Simulation summary

rocksalt europium monotelluride by optB86b-vdW → modulus of elasticity in shear (isotropic) 25.6 GPa, polycrystalline elastic modulus E 62.7 GPa, aggregate Poisson's ratio 0.224, elastic tensor component C$_{11}$ 106 GPa, elastic tensor component C$_{12}$ 3.8 GPa, elastic tensor component C$_{13}$ 3.8 GPa [measured: C11 93.6 GPa (77.6 K), C12 6.7 GPa (77.6 K)]
LiGaS2 [Pna21] by vdW-DF3-opt2 → unit cell dimension a 6.535 angstrom, unit-cell parameter b 7.827 angstrom, cell parameter along the c axis 6.246 angstrom [measured: a = 6.516, b = 7.864, c = 6.221 Å (powder X-ray diffraction, on the paper's own axes)]
cassiterite (tin(IV) oxide) by PBE → clamped-ion dielectric permittivity ε(∞) 4.85 [measured: electronic permittivity 4 (rutile)]
alpha-titanium [P6$_3$/mmc, no. 194] by optB88-vdW → incompressibility 116 GPa [measured: bulk modulus 105.1 GPa (300 K)]